crystal	space group	case	functional	remark	result	measured
orthorhombic ordered In0.25Ga0.75As	No. 25	-1% equibiaxial strain in (010)	GGA-PBEsol	-	elastic strain energy 2.052 meV/atom; mean biaxial stress (tension positive) -1.387 GPa	-
orthorhombic ordered Ba0.5Ca0.5BiO2I	No. 38	+3% biaxial strain parallel to (001), zero out-of-plane strain	r²SCAN	without LO-TO splitting	highest-frequency Γ mode without LO–TO splitting 511 cm⁻¹	-
tetragonal AlBaSr2	No. 99	-	r2SCAN+SOC	-	enthalpy of formation -0.07 eV per atom	-
rhombohedral CrNiF6	No. 148	-	SevenNet-0 (machine-learned potential)	not the ground state	lowest optical-branch frequency at the BZ center (negative for an imaginary mode) 64.40 cm⁻¹	-
cubic TaCs3S4	No. 217	-	r²SCAN	-	volume 37.7 Å^3/atom	TaCs3S4 (Pnma): volume = 35.46 Å³/atom (153 K, diffraction)
trigonal ordered W0.5Mo0.5Al5	No. 149	-	r²SCAN	-	volume 15.1 Å^3/atom	-
Ga2AlInN2As2	Pm	-	HSE	-	enthalpy of formation -0.37 eV per atom	-
chalcopyrite beryllium silicon nitride	-	-1.5% equibiaxial strain in (100)	r²SCAN	-	volume 8.2 Å^3/atom	unstrained BeSiN2 (Pna21): volume = 8.36 Å³/atom (diffraction)
tetragonal SnMnSr2O6	No. 87	+2.4% biaxial strain parallel to (001), zero out-of-plane strain	PET-OMat-S (machine-learned potential)	-	elastic strain energy 13.64 meV/atom; mean biaxial stress (tension positive) 6.757 GPa	-
tetragonal RhCuScSi2	No. 119	-	AM05	-	enthalpy of formation -0.78 eV per atom	-
GeSi5	Imm2	+3% uniaxial strain along [001], other dimensions held	LDA+SOC	-	theoretical lowest direct bandgap 1.022 eV	-
BaLi2Se2	I4/mmm	-	GGA-PBEsol	-	lowest optical-branch frequency at the BZ center (negative for an imaginary mode) 69.19 cm⁻¹; average ε∞ 5.910; directionally averaged lattice thermal conductivity κL at room temperature 2.793 W m-1 K-1; κL (⊥ c, 300 K) 3.062 W m-1 K-1; c-axis component of the lattice thermal conductivity tensor at room temperature 2.256 W m-1 K-1; directionally averaged lattice thermal conductivity at room temperature without isotope scattering 2.959 W m-1 K-1	-